Simulation summary

Compound; Symmetry; System; expt.; Functional; Remark; Result
RhPt₂Sn₄ intermetallic; No. 166; -; -; PET-OMAD-S (machine-learned potential); -; lowest optical phonon at the zone centre (negative if imaginary) 56.84 cm⁻¹
CsVSSe2; P-1; (010) surface, 13.1 Å film; -; HSE06; -; magnetic moment 0.30 μB per atom
zirconium niobium molybdenum carbide (Zr₆NbMoC₈); No. 12; sulfur on the carbon site (site 2 of 4), substitution level 1/24; -; PET-OMat-S (machine-learned potential); -; substitution energy -1.05 eV
rubidium silver carbide (RbAgC₂); No. 123; (110)-oriented surface, d_slab = 18.9 Å; -; r2SCAN; -; surface energy 0.16 J/m²
Ga₅AlAs₃Sb₃; No. 6; neutral vacancy on the gallium sublattice (site 2 of 5), 24-site supercell, all Δμ = 0 relative to the elemental phases; -; MACE-MPA-0 (machine-learned potential); -; formation energy 1.44 eV
scandium zirconium aluminum carbide (Sc₂ZrAlC); No. 123; -; -; r2SCAN; -; "density of states within about 0.4 eV of the Fermi level 0.390 states/eV per atom; shear modulus (Hill average) 95.68 GPa; Young's modulus (Hill average) 226.0 GPa; elastic constant C11 251.8 GPa; elastic constant C12 41.82 GPa; elastic constant C13 45.84 GPa"
MgCd₄Se₂Te₃; No. 8; (010)-oriented surface, d_slab = 4.5 Å; -; HSE06; -; electron affinity 3.24 eV
La₃Rh₄Ga₂ intermetallic; No. 12; -; -; PBEsol; -; lowest optical phonon at the zone centre (negative if imaginary) 55.38 cm⁻¹
barium indium germanide (BaIn₄Ge₂); No. 136; arsenic on the germanium site, substitution level 1/8; -; HSE06; -; density of states within about 0.4 eV of the Fermi level 0.414 states/eV per atom
Pb₃SnTe₂Se₂; No. 12; -; -; PBEsol; -; volume 30.3 Å³ per atom
BaMg; -; (101) film, about 12 Å thick, with Sr for the outermost Ba; -; HSEsol+SOC; -; work function 2.74 eV
CsSbCl₆; No. 148; neutral vacancy on the cesium sublattice, 32-atom simulation cell; -; r2SCAN; -; "net spin moment of the cell 1.003 μB; largest spin moment on one atom 0.042 μB"
Ga3P2As; P3m1; In substituting for Ga (site 2 of 6), 1 in 24; -; M06-SX; -; "calculated widest gap near the Fermi level 1.877 eV; calculated gap between filled and empty levels 1.877 eV"
yttrium aluminum nitride (Y₃AlN); No. 63; (110)-oriented surface, d_slab = 13.6 Å; -; r2SCAN+SOC; doubtful: it includes the strain energy of another functional's geometry; surface energy 1.16 J/m²
hafnium zirconium titanium nitride (Hf₃ZrTi₂N₆); No. 123; neutral vacancy on the nitrogen sublattice (next to 2 Hf and 4 Ti), 48-atom simulation cell; -; rMS-RPBEl; -; density of states within about 0.4 eV of the Fermi level 0.376 states/eV per atom
scandium tantalum niobium carbide (Sc₃Ta₂NbC₆); -; (010)-cut slab, ~14 Å thick ({11-20} of the parent hexagonal lattice), outermost Sc replaced by Hf; -; r2SCAN; -; density of states within about 0.2 eV of the Fermi level 0.253 states/eV per atom
Ni3V2O8; Cmce; Mo substituting for V, 1 in 4; -; r2SCAN; -; "net spin moment of the cell 11 μB; largest spin moment on one atom 1.634 μB"
CuSe2Cl; P21/c; sheet, 5 layers; bulk CuSe2Cl (P21/c): band gap 1.45 eV; HISS+SOC; -; calculated smallest direct gap 2.038 eV
calcium platinum hydride (CaPtH₄); No. 71; (001)-oriented surface, d_slab = 10.2 Å; -; r2SCAN; -; electron affinity 4.43 eV
indium gallium telluride (In₅Ga₃Te₈); No. 139; neutral vacancy on the gallium sublattice (site 2 of 2), 32-atom simulation cell; -; PBEsol; -; density of states within about 0.4 eV of the Fermi level 0.371 states/eV per atom
cesium palladium sulfide (Cs₂PdS₂); No. 36; platinum on the palladium site, 25% Pt substitution; -; HSE06; -; "calculated widest gap near the Fermi level 2.065 eV; calculated gap between filled and empty levels 2.065 eV"
Hf4ZrS5Se5; Cm; Bi substituting for Se (site 5 of 5), 1 in 10; -; PET-MAD-S 1.6+D3(BJ) (machine-learned potential); -; substitution energy 2.91 eV
Ag₂Bi₂O₂SSe; No. 99; lead on the bismuth site (site 2 of 2), substitution level 1/8; -; rVV10; -; "calculated widest gap near the Fermi level 0.438 eV; calculated gap between filled and empty levels 0.000 eV"
strontium calcium oxide (Sr₃CaO₄); No. 221; neutral interstitial helium atom, 32-site supercell, all Δμ = 0 relative to the elemental phases; -; SevenNet-l3i5+D3(BJ) (machine-learned potential); -; formation energy 0.89 eV